{"compound": "ordered MgS₀.₅Te₀.₅", "space_group": "P3m1, No. 156", "method": "MACE-MPA-0+D3(BJ) (machine-learned potential)", "volume [Å³/atom]": 27.5}
{"compound": "Pb₂ZrGeO₆", "space_group": "Pmm2, No. 25", "method": "PBE+D3(BJ)", "volume [Å³/atom]": 13.8}
{"compound": "ordered Zr₀.₅Ti₀.₅Si", "space_group": "Pmn2₁, No. 31", "method": "PBE", "volume [Å³/atom]": 16.4}
{"compound": "Li₂SbNbS₆", "space_group": "R3, No. 146", "method": "PBE", "volume [Å³/atom]": 20.1}
{"compound": "SrNbO₃", "space_group": "P4/mbm, No. 127", "method": "SevenNet-l3i5 (machine-learned potential)", "volume [Å³/atom]": 13.6, "lab value": "SrNbO3 (Pnma): volume 13.07 Å³/atom (diffraction)"}
{"compound": "ZnGa₂S₄", "space_group": "Fd-3m, No. 227", "method": "PET-OMAD-S+D3(BJ) (machine-learned potential)", "volume [Å³/atom]": 17.8}
{"compound": "Ti4Ir7Co", "space_group": "C2/m", "system": "at 10 GPa", "method": "PBEsol", "volume [Å³/atom]": 14.6}
{"compound": "ordered Ga₁.₅Al₀.₅O₃", "space_group": "R3, No. 146", "system": "+1.6% isotropic strain within the (0001) plane", "method": "PBEsol", "volume [Å³/atom]": 9.6}
{"compound": "KCuZrS₃", "space_group": "Cmcm, No. 63", "system": "-1% isotropic strain within the (100) plane", "method": "LDA", "volume [Å³/atom]": 19.5}
{"compound": "TaHfN₂", "space_group": "P4/mmm, No. 123", "method": "LDA", "volume [Å³/atom]": 10.7}
{"compound": "KBiTi2O6", "space_group": "Fm-3m", "method": "MACE-MPA-0 (machine-learned potential)", "volume [Å³/atom]": 12.0}
{"compound": "PbSiCSn", "space_group": "Cm", "system": "at 0.5 GPa", "method": "PET-MAD-S 1.6 (machine-learned potential)", "volume [Å³/atom]": 21.0}
{"compound": "Ag2PdSn", "space_group": "Pm", "system": "-0.5% biaxial strain in the (100) plane", "method": "PBE", "volume [Å³/atom]": 18.2}
{"compound": "Ti3Ir3Ge2Si", "space_group": "P3", "method": "PBE", "volume [Å³/atom]": 15.3}
{"compound": "Ti2Sn", "space_group": "P63/mmc", "system": "+1% biaxial strain in the (0001) plane", "method": "PBEsol", "volume [Å³/atom]": 18.0, "lab value": "unstrained Ti2Sn (P63/mmc): volume 17.81 Å³/atom (diffraction)"}
{"compound": "LiMg6InO8", "space_group": "P4/mmm", "system": "+1.5% biaxial strain in the (110) plane", "method": "MACE-MPA-0 (machine-learned potential)", "volume [Å³/atom]": 10.3}
{"compound": "Mg₃Sn", "space_group": "Pm-3m, No. 221", "method": "PBEsol", "volume [Å³/atom]": 23.2}
{"compound": "ordered AlAs₀.₅Sb₀.₅", "space_group": "P3m1, No. 156", "method": "WC", "volume [Å³/atom]": 26.4}
{"compound": "Mg2SnGeN4", "space_group": "Pc", "system": "-0.75% biaxial strain in the (100) plane", "method": "PET-MAD-S 1.6+D3(BJ) (machine-learned potential)", "volume [Å³/atom]": 12.6}
{"compound": "DyNi₂Ga", "space_group": "Pnma, No. 62", "method": "PBE", "volume [Å³/atom]": 16.1}
{"compound": "Li₇Au₂N₃", "space_group": "R-3m, No. 166", "method": "MACE-MPA-0+D3(BJ) (machine-learned potential)", "volume [Å³/atom]": 11.2}
{"compound": "ordered GaP₀.₅Sb₀.₅", "space_group": "P3m1, No. 156", "system": "+1% isotropic strain within the (0001) plane", "method": "PBE", "volume [Å³/atom]": 25.7}
{"compound": "ScOH", "space_group": "Fddd, No. 70", "system": "at 9 GPa", "method": "PBE", "volume [Å³/atom]": 10.6}
{"compound": "BaPbTi₂O₆", "space_group": "Pmm2, No. 25", "system": "-3% isotropic strain within the (100) plane", "method": "MACE-MPA-0 (machine-learned potential)", "volume [Å³/atom]": 13.5}